Simulation summary

Al1 La2 N3 in C2/c, No. 15, mobile holes (h⁺) by HSE06 with spin–orbit coupling → max. power factor/τ (T = 300 K) 14 ×10¹⁰ W/(m K² s), max. power factor/τ (T = 600 K) 25 ×10¹⁰ W/(m K² s), max. power factor/τ (T = 900 K) 32 ×10¹⁰ W/(m K² s)
LiNbO3 in C2/c by DFT (r2SCAN) (remark: without LO-TO splitting) → highest optical phonon frequency at Γ 800 cm-1 [lab value: LiNbO3 (R-3): highest zone-centre phonon 738 cm⁻¹ (powder, Raman scattering)]
alpha-PtO$_2$ in P$\bar{3}$m1, No. 164 by r²SCAN+rVV10 → average second-order on-site IFC of Pt atoms 684 N/m, average second-order on-site IFC of O atoms 286 N/m
V2Fe3Ge2 in R3m by DFT (r2SCAN) → cell volume per atom 12.3 Å³/atom
As2 Cu1 Ga3 Se2 in P$\bar{4}$m2, No. 115 by HSE06 with spin–orbit coupling → intrinsic electrical conductivity in the a direction divided by the relaxation time at 600 K 0.00046 ×10¹⁸ per Ω m s, intrinsic electrical conductivity in the a direction divided by the relaxation time at 900 K 0.018 ×10¹⁸ per Ω m s, undoped electrical conductivity over relaxation time along the c axis at 600 K 0.00042 ×10¹⁸ per Ω m s, undoped electrical conductivity over relaxation time along the c axis at 900 K 0.016 ×10¹⁸ per Ω m s
Cd2 Mg1 Te3 in Cc, No. 9, electron carriers by HSE06 with spin–orbit coupling → max. power factor/τ (T = 300 K) 1.5 ×10¹⁰ W/(m K² s), max. power factor/τ (T = 600 K) 4.0 ×10¹⁰ W/(m K² s), max. power factor/τ (T = 900 K) 7.1 ×10¹⁰ W/(m K² s)
Au1 Pr1 Sn1 in P6$_3$mc, No. 186, electron carriers by hybrid DFT (HSE06) → S (900 K, doping 1e+18 cm⁻³) -16 μV K⁻¹, S (900 K, doping 1e+19 cm⁻³) -17 μV K⁻¹, S (900 K, doping 1e+20 cm⁻³) -26 μV K⁻¹, S (900 K, doping 1e+21 cm⁻³) -64 μV K⁻¹
O8 S2 Si1 in C2/m, No. 12 by r²SCAN+rVV10 → average second-order on-site IFC of Si atoms 492 N/m, average second-order on-site IFC of S atoms 1252 N/m, average second-order on-site IFC of O atoms 404 N/m
Nb1 O5 P1 in P4/n, No. 85, T = 600 K by DFT (r2SCAN) → median free path of the heat carriers 8.0 nm, thermal-conductivity-weighted median phonon group velocity 3.5 km/s, median τ$_{ph}$ (heat carriers) 2.3 ps
Cs1 Np1 O8 P2 in P$\bar{3}$, No. 147 by DFT (r2SCAN) → phonon free energy F$_{ph}$(50 K) 79 meV/atom, phonon free energy F$_{ph}$(100 K) 76 meV/atom, phonon free energy F$_{ph}$(200 K) 62 meV/atom, phonon free energy F$_{ph}$(298 K) 42 meV/atom, phonon free energy F$_{ph}$(600 K) -53 meV/atom, phonon free energy F$_{ph}$(1000 K) -232 meV/atom
Ge2 Sc1 in I4$_1$/amd, No. 141 by DFT (r2SCAN) → electrical resistivity along the a axis at 300 K 18 μΩ·cm, resistivity ρ$_c$ at T = 300 K 68 μΩ·cm
Ba2 Bi1 In1 S5 in Cmc2$_1$, No. 36, T = 600 K by r²SCAN+rVV10 → cubic-to-harmonic force ratio in percent at classical thermal displacements 30, four-phonon share of heat-carrying phonon scattering in per cent 15, tunnelling contribution as a percentage of thermal conductivity 24
Au1 Ga1 Se2 in I$\bar{4}$2m, No. 121 by r²SCAN+rVV10 → maximum phonon frequency 263 cm-1, highest Γ-point LO phonon wavenumber 263 cm-1, mean phonon frequency 138 cm-1, Debye temperature from the mean lattice vibrational frequency 264 K, largest phonon band gap 36 cm-1, zero-point energy (ZPE) 25.6 meV/atom
Ba3Cr2S6 in R-3c by DFT (r2SCAN) → phonon free energy F$_{ph}$(50 K) 33 meV/atom, phonon free energy F$_{ph}$(100 K) 30 meV/atom, phonon free energy F$_{ph}$(200 K) 12 meV/atom, phonon free energy F$_{ph}$(298 K) -17 meV/atom, phonon free energy F$_{ph}$(600 K) -147 meV/atom, phonon free energy F$_{ph}$(1000 K) -379 meV/atom
As2 Ni4 Sc1 in P4$_2$/mnm, No. 136 by DFT (r2SCAN) → cell volume per atom 13.2 Å³/atom
Ba1 O4 Sr1 Ti1 in I4mm, No. 107, electron carriers by r²SCAN with spin–orbit coupling → max. power factor/τ (T = 300 K) 9.0 ×10¹⁰ W/(m K² s), max. power factor/τ (T = 600 K) 17 ×10¹⁰ W/(m K² s), max. power factor/τ (T = 900 K) 25 ×10¹⁰ W/(m K² s)
Hf2 S3 Se1 in P$\bar{3}$m1, No. 164, mobile holes (h⁺) by r²SCAN with spin–orbit coupling (remark: The undoped crystal's own electrons and holes change the coefficient by 10 μV/K or more up to 10¹⁸ per cm³ at 900 K, and the second set's often at heavier doping and lower temperature too. Those values hang on the gap, and on giving electrons and holes the same relaxation time. r2SCAN usually makes a gap too narrow. HSE06 gives these bands a gap of 1.44 eV) → max. power factor/τ (T = 300 K) 14 ×10¹⁰ W/(m K² s), max. power factor/τ (T = 600 K) 32 ×10¹⁰ W/(m K² s), max. power factor/τ (T = 900 K) 49 ×10¹⁰ W/(m K² s)
B1 Cr3 O6 in Pnma, No. 62 by r²SCAN+U → average second-order on-site IFC of Cr atoms 381 N/m, average second-order on-site IFC of B atoms 445 N/m, average second-order on-site IFC of O atoms 303 N/m
PtIn in C2/m by DFT (r2SCAN) → single-axis rms displacement u$_{rms}$ (Pt, 298 K) 0.085 Å, single-axis rms displacement u$_{rms}$ (In, 298 K) 0.087 Å
Cu1 S1 Se2 Sr1 Y1 in Cmcm, No. 63, electron carriers by HSE06 with spin–orbit coupling → max. power factor/τ (T = 300 K) 3.3 ×10¹⁰ W/(m K² s), max. power factor/τ (T = 600 K) 9.4 ×10¹⁰ W/(m K² s), max. power factor/τ (T = 900 K) 17 ×10¹⁰ W/(m K² s)
Li10 O10 Pb1 Si2 in C2/m, No. 12 by DFT (r2SCAN) → frequency of the most intense IR-active phonon 927 cm-1, I$_{IR}$ of the strongest band 1064 km/mol, total infrared intensity 12985 km/mol, largest ω$_{LO}$ among the polar modes 1016 cm-1
KMgPO4·H2O in Pmn21 by DFT (r2SCAN) (remark: has imaginary modes) → most negative vibrational frequency of the lattice -152 cm-1, maximum phonon frequency 3601 cm-1, highest Γ-point LO phonon wavenumber 3601 cm-1
Ba1 Ca2 O12 Y6 in P$\bar{6}$, No. 174, T = 300 K by DFT (r2SCAN) → median free path of the heat carriers 14 nm, thermal-conductivity-weighted median phonon group velocity 2.9 km/s, median τ$_{ph}$ (heat carriers) 5.0 ps
Ge2S5 in P-1 by r²SCAN+rVV10 (remark: without LO-TO splitting) → highest optical phonon frequency at Γ 499 cm-1
Sb1 Sc1 Se3 in P2$_1$/m, No. 11, electron carriers by HSE06 with spin–orbit coupling → max. power factor/τ (T = 300 K) 6.2 ×10¹⁰ W/(m K² s), max. power factor/τ (T = 600 K) 13 ×10¹⁰ W/(m K² s), max. power factor/τ (T = 900 K) 20 ×10¹⁰ W/(m K² s)
As4 Cd1 Ge1 In2 in I$\bar{4}$2m, No. 121, electron carriers by r²SCAN with spin–orbit coupling (remark: The undoped crystal's own electrons and holes change the coefficient by 10 μV/K or more up to 10¹⁸ per cm³ at 600 K and up to 10¹⁸ at 900 K, and the second set's often at heavier doping and lower temperature too. Those values hang on the gap, and on giving electrons and holes the same relaxation time. r2SCAN usually makes a gap too narrow. HSE06 gives these bands a gap of 0.44 eV) → max. power factor/τ (T = 300 K) 0.41 ×10¹⁰ W/(m K² s), max. power factor/τ (T = 600 K) 1.5 ×10¹⁰ W/(m K² s), max. power factor/τ (T = 900 K) 3.3 ×10¹⁰ W/(m K² s)
Rh2 S3 in R$\bar{3}$c, No. 167, T = 600 K by DFT (r2SCAN) → frequency at 50% cumulative lattice thermal conductivity 84 cm-1, frequency at 90% cumulative lattice thermal conductivity 147 cm-1
F2 O2 W1 in Pmc2$_1$, No. 26, electron carriers by HSE06 with spin–orbit coupling → S (900 K, doping 1e+18 cm⁻³) -646 μV K⁻¹, S (900 K, doping 1e+19 cm⁻³) -447 μV K⁻¹, S (900 K, doping 1e+20 cm⁻³) -249 μV K⁻¹, S (900 K, doping 1e+21 cm⁻³) -68 μV K⁻¹
Ca2Al(SO4)2ClF2·4H2O in I4/m, holes by HSE06 with spin–orbit coupling (remark: The holes are so heavy that they may hop rather than move in bands, which the calculation assumes) → S (900 K, doping 1e+18 cm⁻³) 817 μV K⁻¹, S (900 K, doping 1e+19 cm⁻³) 619 μV K⁻¹, S (900 K, doping 1e+20 cm⁻³) 420 μV K⁻¹, S (900 K, doping 1e+21 cm⁻³) 218 μV K⁻¹
double perovskite Cs$_2$KScCl$_6$ by r²SCAN+rVV10 → calculated E$_g$ 4.55 eV
Cd1 Cl2 in R$\bar{3}$m, No. 166, electron carriers by HSE06 with spin–orbit coupling → S (300 K, doping 1e+18 cm⁻³) -366 μV K⁻¹, S (300 K, doping 1e+19 cm⁻³) -179 μV K⁻¹, S (300 K, doping 1e+20 cm⁻³) -53 μV K⁻¹
Mo1 S1 Se3 W1 in P$\bar{6}$m2, No. 187 by r²SCAN+rVV10 → single-axis rms displacement u$_{rms}$ (W, 0 K) 0.027 Å, single-axis rms displacement u$_{rms}$ (Mo, 0 K) 0.032 Å, single-axis rms displacement u$_{rms}$ (Se, 0 K) 0.036 Å, single-axis rms displacement u$_{rms}$ (S, 0 K) 0.044 Å